{"compound": "Pb3Sb2O8", "space_group": "#12", "method": "LDA", "harmonic average of the effective mass of holes over crystal directions [m0]": 1.327}
{"compound": "AgHS", "space_group": "Aem2", "method": "PBEsol+D3(BJ)", "harmonic average of the effective mass of holes over crystal directions [m0]": 0.498}
{"compound": "Cs2LiFeCl6", "space_group": "#225", "method": "PBEsol", "remark": "not the ground state; doubtful", "harmonic average of the effective mass of holes over crystal directions [m0]": 1.068}
{"compound": "MnN2O2", "space_group": "#164", "method": "TASK", "remark": "doubtful", "harmonic average of the effective mass of holes over crystal directions [m0]": 3.595}
{"compound": "Ba2BiNbO6", "space_group": "#146", "method": "rev-vdW-DF2", "harmonic average of the effective mass of holes over crystal directions [m0]": 2.027}
{"compound": "Cs2ScAlC4O12", "space_group": "#2", "method": "rMS-RPBEl", "remark": "doubtful", "harmonic average of the effective mass of holes over crystal directions [m0]": 4.535}
{"compound": "In3AsS3", "space_group": "#8", "method": "r2SCAN", "remark": "doubtful", "harmonic average of the effective mass of holes over crystal directions [m0]": 0.699}
{"compound": "CaS2C2O6Cl6", "space_group": "#148", "method": "SOGGA", "remark": "doubtful", "harmonic average of the effective mass of holes over crystal directions [m0]": 3.293}
{"compound": "YInC3N6", "space_group": "#8", "method": "PBEsol", "harmonic average of the effective mass of holes over crystal directions [m0]": 1.628, "median optical excitation energy [eV]": 6.219}
{"compound": "TiSeO", "space_group": "#144", "system": "keeping the GeSeO lattice", "method": "TASK", "harmonic average of the effective mass of holes over crystal directions [m0]": 1.137}
{"compound": "Al2Se3", "space_group": "Pna21", "system": "+1.6% uniaxial strain along [100], other dimensions held", "method": "r2SCAN", "harmonic average of the effective mass of holes over crystal directions [m0]": 0.386, "E_strained − E_unstrained [meV/atom]": 1.799, "uniaxial tensile stress (negative in compression) [GPa]": 1.673}
{"compound": "C6H10N4O", "space_group": "P-1", "system": "at 0.5 GPa", "method": "HSE06+D3", "remark": "doubtful: two programs disagree under rVV10", "harmonic average of the effective mass of holes over crystal directions [m0]": 5.480}
{"compound": "K2CaCl4", "space_group": "#139", "method": "TPSS", "harmonic average of the effective mass of holes over crystal directions [m0]": 2.629}
{"compound": "SrLa2ZrO6", "space_group": "R-3", "method": "PBEsol", "harmonic average of the effective mass of holes over crystal directions [m0]": 1.723}
{"compound": "Al8P7As", "space_group": "#42", "system": "keeping the Ga8P7As lattice", "method": "mBJ", "remark": "doubtful", "harmonic average of the effective mass of holes over crystal directions [m0]": 0.411}
{"compound": "Ag2PbGeO4", "space_group": "#187", "method": "r2SCAN", "harmonic average of the effective mass of holes over crystal directions [m0]": 1.176}
{"compound": "LiLa2O3H", "space_group": "#71", "system": "shear strain of +3% between the [100] and [010] directions", "method": "r2SCAN", "harmonic average of the effective mass of holes over crystal directions [m0]": 0.974, "E_strained − E_unstrained [meV/atom]": 2.215, "τ [GPa]": 1.907}
{"compound": "FeSi2", "space_group": "Cmce", "system": "-1% biaxial strain in the (010) plane", "method": "GLLB-SC", "harmonic average of the effective mass of holes over crystal directions [m0]": 0.257, "experiment": "unstrained FeSi2 (Cmce): hole mass 0.9 m_e (multi-band fit to Udono's measured conductivity)"}
{"compound": "C12H10Br2ZnN2O4", "space_group": "#2", "system": "keeping the C12H10Cl2ZnN2O4 lattice", "method": "rVV10", "harmonic average of the effective mass of holes over crystal directions [m0]": 0.911}
{"compound": "MgCdZnHgTe4", "space_group": "#25", "system": "+2% uniaxial deformation along [010], cell otherwise fixed", "method": "mBJ", "harmonic average of the effective mass of holes over crystal directions [m0]": 0.338}
{"compound": "rock-salt aluminium nitride", "system": "[001] axis strained uniaxially by +1.5%", "method": "TASK", "harmonic average of the effective mass of holes over crystal directions [m0]": 0.602}
{"compound": "CsYbSe2", "space_group": "#194", "method": "PBEsol", "remark": "4f levels left out", "harmonic average of the effective mass of holes over crystal directions [m0]": 0.497}
{"compound": "C5FeO5", "space_group": "C2/c", "system": "+1% biaxial strain in the (001) plane", "method": "HSE06+D3", "remark": "doubtful", "harmonic average of the effective mass of holes over crystal directions [m0]": 7.059}
{"compound": "CaMg2As2O8", "space_group": "#148", "method": "TASK", "harmonic average of the effective mass of holes over crystal directions [m0]": 3.404}
{"compound": "AgTlGeF6", "space_group": "#216", "method": "PBEsol", "remark": "doubtful", "harmonic average of the effective mass of holes over crystal directions [m0]": 2.539}
{"compound": "Ga2AlP3", "space_group": "#8", "system": "under an applied pressure of 3 GPa", "method": "GLLB-SC", "harmonic average of the effective mass of holes over crystal directions [m0]": 0.366}
{"compound": "rhombohedral ScCuO2", "method": "AM05", "remark": "doubtful", "harmonic average of the effective mass of holes over crystal directions [m0]": 0.938}
{"compound": "C27H22N2O", "space_group": "#2", "system": "under an applied pressure of 2 GPa", "method": "non-SCC DFTB+LJ (tight binding)", "remark": "doubtful", "harmonic average of the effective mass of holes over crystal directions [m0]": 7.930}
{"compound": "germanium disulphide", "space_group": "#72", "method": "r2SCAN", "harmonic average of the effective mass of holes over crystal directions [m0]": 2.018}
{"compound": "AgAlSnTe4", "space_group": "I-4", "method": "BEEF-vdW", "harmonic average of the effective mass of holes over crystal directions [m0]": 0.230}
{"compound": "KBe2BO3H2", "space_group": "R32", "system": "on the lattice of KBe2BO3F2", "method": "r2SCAN", "harmonic average of the effective mass of holes over crystal directions [m0]": 1.981}
{"compound": "La2TaNbO8", "space_group": "#3", "system": "shear strain of +0.75% between the [100] and [010] directions", "method": "r2SCAN", "harmonic average of the effective mass of holes over crystal directions [m0]": 1.934, "E_strained − E_unstrained [meV/atom]": 0.146, "τ [GPa]": 0.442}